Calculated properties

Formula, Symmetry, Case, Functional, Remark, Result, measured
InAl5P2As4, No. 156, "biaxial ε∥ = -1%, (0001) plane", hybrid DFT (HSE06), -, strain along the (0001) plane normal 0.562 %, -
Y2Ru3Ag, R-3m, -, DFT (PBEsol), -, density of states within about 0.2 eV of the Fermi energy 1.094 states/eV per atom, -
InSc3N3Sb, No. 156, -, rMS-RPBEl, doubtful: it includes the strain energy of another functional's geometry, formation energy per atom -0.99 eV/atom, -
Hg5ZnS2Te4, No. 156, uniaxially strained by +1% along [1-100], Stillinger-Weber (force field), -, strain energy Es 0.424 meV per atom; applied uniaxial stress (σ > 0 for tension) 0.466 GPa, -
Zr2PdCu, No. 123, uniaxially strained by +2% along [110], DFT (r2SCAN), -, density of states within about 0.2 eV of the Fermi energy 1.038 states/eV per atom; mean magnitude of the group velocity on the Fermi surface 3.424 10⁵ m/s; strain energy Es 1.901 meV per atom; applied uniaxial stress (σ > 0 for tension) 1.626 GPa, -
bismuth oxide (Bi2O3), No. 114, uniaxially strained by -0.5% along [110], hybrid DFT (HSE06), -, volume 17.6 Å³ per atom, unstrained Bi2O3 (P-421c): volume = 16.91 Å³/atom (diffraction)
MgFeO2, No. 123, -, rev-vdW-DF2, -, total magnetic moment per atom 0.99 μB/atom, -
C8H7SbSe2, No. 4, -, r2SCAN+D3(BJ), -, formation energy per atom 0.21 eV/atom, -
ScAl6GaN8, No. 156, -, DFT (r2SCAN), -, calculated band gap 3.13 eV, -
VCrGaC, No. 164, -, DFT (PBEsol), -, volume 11.2 Å³ per atom, -
HfAu4Zn, No. 216, same cell size and shape as HfCu4Zn, DFT-LDA, -, density of states within about 0.2 eV of the Fermi energy 0.209 states/eV per atom, -
BaPdBi2, No. 63, -, vdW-DF-cx, doubtful: it includes the strain energy of another functional's geometry, formation energy per atom -0.69 eV/atom, -
PdPt6, No. 12, -, DFT (r2SCAN), -, density 19.84 g/cm3; mean distance to the closest neighbouring atom 2.768 Å; length of lattice vector a 9.245 Å; cell length b 2.781 Å; cell length c 8.356 Å; interaxial angle β in the conventional cell 95.84 degrees, -
Y3ScO6, No. 148, "(10-10) in-plane biaxial strain of +2.25%, no out-of-plane cell relaxation", hybrid DFT (HSE06), -, mean distance to the closest neighbouring atom 2.182 Å; minimum first-shell coordination distance d_min of O 2.131 Å; distance from oxygen to the furthest atom in its first coordination sphere 2.395 Å, -
YOBr, R-3m, on the lattice of YOCl, HSE06+D3, -, compression modulus 69 GPa, -
La3Cu, No. 62, "biaxial ε∥ = +0.75%, (001) plane", PET-MAD-S 1.6 (machine-learned potential), -, volume 30.5 Å³ per atom, -